First-principles data

Crystal, Symmetry, System, Method, Remark, Result, measured
Al4Se3S, P3m1, "Zn substituting for Al (site 4 of 4), 1 in 16", PBE+D3(BJ), -, substitutional energy 1.11 eV, -
L12 Ag3In, -, "(1 1 1) slab, d_slab = 9.8 Å", r2SCAN+D4, doubtful: it includes the strain energy of another functional's geometry, surface formation energy 0.95 J/m², -
MoSeTe, P-3m1, "sheet, 3 layers", LDA, doubtful, ionization potential (IP) 5.06 eV, -
CsCl-type CsI, -, "(1 1 0) slab, d_slab = 13.2 Å", PBE, -, computed smallest direct gap 3.357 eV, "bulk CsI (CsCl type, Pm-3m): band gap = 6.1 eV"
Mg2SnSiP4, I-4, -, PBE, -, ρ_calc 2.845 g/cm3; average nearest-neighbor distance 2.375 Å; lattice parameter along the a axis 5.828 Å; length of lattice vector c 10.97 Å; mean separation ⟨d⟩ between silicon and its 4 closest neighbors 2.268 Å; mean separation ⟨d⟩ between tin and its 4 closest neighbors 2.540 Å, -
Sn2GeSi, P3m1, "In substituting for Sn (next to 4 Ge), 1 in 16", r2SCAN, -, density of states within about 0.4 eV of the Fermi energy 0.113 states/eV per atom, -
cubic GaP, -, "(1 1 0) slab, d_slab = 3.9 Å", PBEsol, -, ionization potential (IP) 5.63 eV, ionisation energy = 6.01 eV ((110) face)
V2Cl3Br3, -, "substitutional sulfur impurity at the chlorine site (S_Cl) in a sheet, doped with 8.33% sulfur", HSE06, "doubtful: the cells may differ in a second way, such as a distortion that only some of them made, so their differences needn't come from the stated change", ionization potential (IP) 7.65 eV, -
antifluorite K2Se, Fm-3m, "(1 1 1) slab, d_slab = 12.9 Å", LDA, -, average nearest-neighbor distance 3.216 Å; separation of the film's two opposite outermost atomic planes 10.76 Å; smallest interatomic separation 3.207 Å, -
CoRhAgCu, P1, -, MACE-MPA-0 (machine-learned potential), -, arithmetic mean of the Voigt and Reuss shear moduli 47.42 GPa; Young's modulus E in the Hill approximation 127.8 GPa; highest phonon frequency at q = 0 for the cell used in the calculation 233.7 cm^-1; mixing energy relative to Co2AgCu and Rh2AgCu in the Cm structure -13.97 meV/atom; Poisson's ratio (Voigt–Reuss–Hill average) 0.347; aggregate compressional wave velocity VP 4.526 km/s, -
B2NP, R3m, "(11-20) slab, d_slab = 8.7 Å", revPBE, -, ionization potential (IP) 4.83 eV, -
HfNiSi2, Pmn21, "(1 0 0) slab, d_slab = 3.8 Å", WC, doubtful: it includes the strain energy of another functional's geometry, surface formation energy 1.79 J/m², -
NbWS4, P-6m2, "neutral oxygen interstitial defect (O_i), 24 atoms/cell", PBE, -, density of states within about 0.4 eV of the Fermi energy 0.293 states/eV per atom, -
InAl3O6, R3, "neutral oxygen vacancy (VO) (4-fold site), vs. pure elements, 40 atoms/cell", PBEsol, -, energy of formation 4.79 eV, -
WTe2, -, "neutral tungsten-on-tellurium antisite (WTe) in a sheet, 36 atoms/cell", PBEsol, -, net μ_spin per cell 2 Bohr magnetons; maximum spin magnetic moment on a single atom 0.703 Bohr magnetons, -
CuPt-ordered In2PAs, -, "neutral arsenic self-interstitial (As_i), 28 atoms/cell", PBE0, -, computed max. energy gap near EF 1.437 eV; computed energy gap between occupied and unoccupied states 1.437 eV; net μ_spin per cell 1 Bohr magnetons; maximum spin magnetic moment on a single atom 0.286 Bohr magnetons, -
WSiC2, P3m1, "(11-20) slab, d_slab = 9.3 Å", PBEsol, -, work function 4.63 eV, -
AgGaSbCl, R3m, "(11-20) slab, d_slab = 4.4 Å", PBE+rVV10L, doubtful: it includes the strain energy of another functional's geometry, surface formation energy 0.28 J/m², -
YAlN2, P3m1, "substitutional carbon impurity at the nitrogen site (CN) (site 6 of 6), doped with 5.56% carbon", PBEsol, -, lattice parameter along the a axis 3.203 Å; length of lattice vector c 15.36 Å; mean dopant–neighbour distance over the 6 closest atoms 2.211 Å; change in cell volume per atom 0.689 %, -
Li3Ag, P63/mmc, "(0001) surface, 7.0 Å film", RPBE, -, work function 3.35 eV, -
TaW, Cmmm, "neutral N interstitial, 32-atom cell, W-rich", MACE-MPA-0 (machine-learned potential), -, energy of formation -0.58 eV, -
Pd3P, -, "(010) film, about 7 Å thick", r2SCAN+SOC, -, density of states within about 0.2 eV of the Fermi energy 0.339 states/eV per atom, -
ZnO, -, "(10-10) thin film, approximately 11 Å thick, with Ni on the outermost Zn sites", optB88-vdW, -, maximum spin magnetic moment on a single atom 1.486 Bohr magnetons, -
TiSi2-type TiGe2, -, "(1 0 0) slab, d_slab = 5.0 Å", PBEsol, -, surface formation energy 1.65 J/m², -